DFT results

Calculations on InGaP2 (Pmc21) with PBEsol yield an average volume per atom of 22.6 Å^3/atom.
With PBEsol, we obtain for TiSnO₄ (I4₁md, no. 109) an average volume per atom of 11.3 Å^3/atom.
With PBEsol+D3(BJ), we obtain for SnCd₃SSe₃ (R3m, no. 160) (external pressure of 1.5 GPa) an average volume per atom of 21.4 Å^3/atom.
With optPBE-vdW, we obtain for As₂Te₅ (Fdd2, no. 43) (remark: doubtful: it relaxed to a cell whose proportions differ from the given one's by over 8%) an average volume per atom of 40.9 Å^3/atom.
Calculations on ordered GaSb₀.₂₅As₀.₇₅ (P4̄3m, no. 215) with LC-ωPBE yield an average volume per atom of 22.9 Å^3/atom.
With HSE12s, we obtain for WHfSi₂ (P2₁/m, no. 11) an average volume per atom of 15.5 Å^3/atom.
Calculations on TaMo2W3 (P4/mmm) with vdW-DF2 yield an average volume per atom of 17.3 Å^3/atom.
With r²SCAN, we obtain for RuPt₂CuAl₂ (P4̄m2, no. 115) an average volume per atom of 16.6 Å^3/atom.
With PBEsol, we obtain for BaYAgS₂Se (Cmcm, no. 63) an average volume per atom of 24.6 Å^3/atom.
With PBEsol, we obtain for TiZrIn (I4mm) an average volume per atom of 20.1 Å^3/atom.
Calculations on ordered Sn₀.₅Si₀.₁₂₅Ge₀.₃₇₅ (Cm, no. 8) with r²SCAN yield an average volume per atom of 28.3 Å^3/atom.
Calculations on Hf₂MoN (Immm, no. 71) with r²SCAN yield an average volume per atom of 16.1 Å^3/atom.
With PBEsol, we obtain for L12 Mn₃Ge (uniaxial strain ε = -2.4% along [001]) an average volume per atom of 11.6 Å^3/atom.
In the lab, TiN (Fm-3m) shows a volume of 9.49 Å³/atom (diffraction). With r²SCAN, we obtain for TiN (F4̄3m, no. 216) an average volume per atom of 12.0 Å^3/atom.
With PET-OMat-S (machine-learned potential), we obtain for NaRuF₆ (R3̄, no. 148) (biaxially strained by +0.5% in the (0001) plane) (remark: doubtful: it relaxed to a cell whose proportions differ from the given one's by over 8%) an average volume per atom of 17.2 Å^3/atom.
As measured, BaN2 (C2/c) has a volume of 18.39 Å³/atom (295 K, diffraction). With PBEsol, we obtain for BaN₂ (I4/mmm, no. 139) an average volume per atom of 17.8 Å^3/atom.
As measured, MnPtGa (P63/mmc) has a volume of 15.08 Å³/atom (diffraction). With HSE06, we obtain for hexagonal MnPtGa (P6₃/mmc, no. 194) an average volume per atom of 15.4 Å^3/atom.
Calculations on Sr₂Mn₂OTe₂F₂ (I4/mmm, no. 139) with HSE06 yield an average volume per atom of 20.4 Å^3/atom.
In the lab, TaSe2 (P63/mmc) at ambient pressure shows a volume of 21.75 Å³/atom (diffraction). With rVV10, we obtain for 3R-TaSe₂ (external pressure of 6 GPa) an average volume per atom of 20.7 Å^3/atom.
With PBEsol, we obtain for Mg₅CdZn₂O₈ (P4/mmm, no. 123) (external pressure of 2.5 GPa) an average volume per atom of 9.9 Å^3/atom.
With WC, we obtain for CaPdLiZn (R3m) an average volume per atom of 20.0 Å^3/atom.
Calculations on CaLaRh2 (Fm-3m) with mBEEF yield an average volume per atom of 21.2 Å^3/atom.
Experimentally, SO2 (Aea2) has a volume of 18.45 Å³/atom (143 K, diffraction). Calculations on SO₂ (P2₁2₁2₁, no. 19) with r²SCAN+D3(BJ) (remark: doubtful: two programs disagree under rVV10) yield an average volume per atom of 17.2 Å^3/atom.
In experiments on ScNiSi (Pnma), the volume is 14.81 Å³/atom (diffraction). With r²SCAN+rVV10, we obtain for ScNiSi (P6̄2m, no. 189) an average volume per atom of 14.4 Å^3/atom.